Simulation summary

formula  symmetry  case  method  remark  result  measured
tetragonal HgNiPt4  P4/mmm, tetragonal  -  MACE-MPA-0 (machine-learned potential)  without LO-TO splitting  top zone-centre optical mode 213 cm^-1  -
triclinic C6H12S2  P-1, triclinic  -  HSE06+D3  -  computed smallest valence-to-conduction band gap at the same k-point 3.463 eV  -
orthorhombic AlGa2N2P  Imm2, orthorhombic  -  DFT (PBEsol)  -  shear modulus (VRH average) 78.85 GPa; Hill-averaged Young's modulus 199.0 GPa; polycrystalline Poisson's ratio ν (Hill average) 0.262; estimated Vickers hardness (empirical correlation) 11.91 GPa; polycrystalline longitudinal sound velocity 7.319 km s⁻¹; transverse wave speed c_T in a polycrystalline solid 4.158 km s⁻¹  -
trigonal Al3AgTi  P3m1, trigonal  -  MS-PBEl  -  589 nm reflectivity 43.05 %; refractive index at 589 nm 2.964; extinction coefficient at 589 nm 2.260; refractive index at 193 nm 0.802; extinction coefficient at 193 nm 2.233  -
α-krypton(II) fluoride  I4/mmm, tetragonal  at 1.5 GPa  PET-MAD-S 1.6+D3(BJ) (machine-learned potential)  -  mean atomic volume 17.6 Å³/atom  -
SrAuAl  Pnma  on the lattice of CaAuAl  rMS-RPBEl  -  mean density of states in a window of roughly ±0.4 eV centred on E_F 0.412 states/eV per atom  -
tetragonal AgTlSe  P4/nmm, tetragonal  -  DFT-LDA  -  mean atomic volume 23.2 Å³/atom  AgTlSe (Pnma): volume 25.11 Å³/atom (diffraction)
Mn3AsCl2Br  Pm  -  MACE-MPA-0 (machine-learned potential)  -  mean atomic volume 30.1 Å³/atom  -
W2VS5Te  P3m1  on the lattice of W2ZrS5Te  SCAN+rVV10  -  magnetization M 0.12 Bohr magnetons per atom  -
rhombohedral GeBi2Te4  R-3m, rhombohedral  -1.2% uniaxial strain along [11-20]  rVV10  -  harmonic mean of the directional hole effective masses 0.108 m_e; elastic strain energy 0.795 meV atom⁻¹; longitudinal stress in uniaxial tension (+) or compression (−) -0.625 GPa  -
tetragonal Ga2BeTe4  I-4, tetragonal  +2% biaxial strain in the (001) plane  RS-DDH  -  computed E_g 1.55 eV  -
monoclinic SnNi2Sr2Si3  Cm, monoclinic  -  SG4  -  computed E_g 0.00 eV  -
Ir2AgZn5  I4/mmm  -0.5% uniaxial strain along [100]  DFT-LDA  -  mean density of states in a window of roughly ±0.2 eV centred on E_F 0.381 states/eV per atom  -
HgAlSbS  R3m  -  HSEsol  -  computed smallest valence-to-conduction band gap at the same k-point 0.313 eV  -
Li2MoO4  Fd-3m  -  DFT (r2SCAN)  -  computed E_g 4.31 eV  -
tetragonal Hf3SiO8  I-42m, tetragonal  -  WC  doubtful: it includes the strain energy of another functional's geometry  E_form -3.49 eV per atom  -
monoclinic Nb2CaS6  C2/m, monoclinic  -1% uniaxial strain along [100]  N12-SX  -  computed E_g 1.79 eV  -
monoclinic Mo3VB4  Pm, monoclinic  -  optB88-vdW  -  mean density of states in a window of roughly ±0.4 eV centred on E_F 0.521 states/eV per atom  -
orthorhombic Ni3Ti3GeSi2  Imm2, orthorhombic  -  RPA@r2SCAN  -  E_form -0.70 eV per atom  -
K4AuH3  Fmmm  -  DFT (PBEsol)  -  mean atomic volume 25.6 Å³/atom  -
cubic Rh6Hf2C  Fm-3m, cubic  -  DFT (r2SCAN)  -  compression modulus 251 GPa  -
Cs2LiVI6  P-3m1  -  optB86b-vdW  -  magnetization M 0.20 Bohr magnetons per atom  -
hexagonal NiV5  P63/mmc, hexagonal  -  BLYP  -  mean density of states in a window of roughly ±0.4 eV centred on E_F 1.222 states/eV per atom  -
monoclinic HfGeN2O  Cc, monoclinic  -1% biaxial strain in the (001) plane  evGW0@PBEsol  -  computed E_g 5.04 eV  -
Ge3H10Cl2N2O4  P-1  -  MACE-MPA-0+D3(BJ) (machine-learned potential)  -  mean atomic volume 12.3 Å³/atom  -
rhombohedral ZnNi2AuSc4  R-3m, rhombohedral  -  DFT (PBEsol)  without LO-TO splitting  top zone-centre optical mode 248 cm^-1  -
tetragonal RuTiSr2O6  I4/mmm, tetragonal  -  mBEEF  -  computed E_g 0.00 eV  -
monoclinic C7H8Cl2O4  C2, monoclinic  at 8 GPa  rVV10  -  mean atomic volume 8.6 Å³/atom  C7H8Cl2O4 (C2) at ambient pressure: volume 11.42 Å³/atom (100 K, diffraction)
rhombohedral Pb2Cd3Se4Te  R3m, rhombohedral  -  PET-OMAD-S+D3(BJ) (machine-learned potential)  -  E_form -0.31 eV per atom  -
rhombohedral ordered Sn0.5Ge0.5N  R-3m, rhombohedral  -  DFT (PBEsol)  -  mean density of states in a window of roughly ±0.4 eV centred on E_F 0.172 states/eV per atom  -
cubic NaCs2AsF6  Fm-3m, cubic  -  DFT (r2SCAN)  -  mean atomic volume 17.3 Å³/atom  -
hexagonal K2UF6 (potassium hexafluorouranate(IV))  P-62m, hexagonal  -  DFT (r2SCAN)  -  shear modulus (VRH average) 23.70 GPa; Hill-averaged Young's modulus 61.80 GPa; largest local spin magnetic moment μ_spin 1.699 μ_B; polycrystalline Poisson's ratio ν (Hill average) 0.304; polycrystalline longitudinal sound velocity 4.026 km s⁻¹; transverse wave speed c_T in a polycrystalline solid 2.137 km s⁻¹  -